* trigonal VCsSbI6 (P312): r2SCAN + spin-orbit coupling orbital moments (spins along c, V) 0.013 μB, orbital moments (spins along c, I) 0.002 μB, orbital moments (spins along [120], V) 0.013 μB, orbital moments (spins along [120], I) 0.002 μB
* Sr2CaMoO6 (C2/m): HSE06 calculated band gap 3.7 eV; vs lab value: Sr2CaMoO6 (P21/c): band gap = 2.7 eV (powder, diffuse reflectance)
* monoclinic Cu2NaK2Cl6 (C2/m): r2SCAN+rVV10 energy of formation -1.5 eV/atom
* FeZr(PO4)3 (Pna21): HSE06 calculated band gap 0.8 eV
* wurtzite GaSb (P63mc): HSE06 calculated band gap 0.7 eV; vs lab value: GaSb (P63mc): band gap = 0.84 eV (nanostructure, monochromated valence EELS onset)
* orthorhombic BaCoCm2O5 (Immm): r2SCAN+U energy of formation -3.0 eV/atom
* trigonal Ga2MgLa3 (P-3m1): r²SCAN states at the Fermi level 0.65 per eV per atom
* rhombohedral AlCu2PtSc4 (R-3m): r²SCAN bulk modulus 102 GPa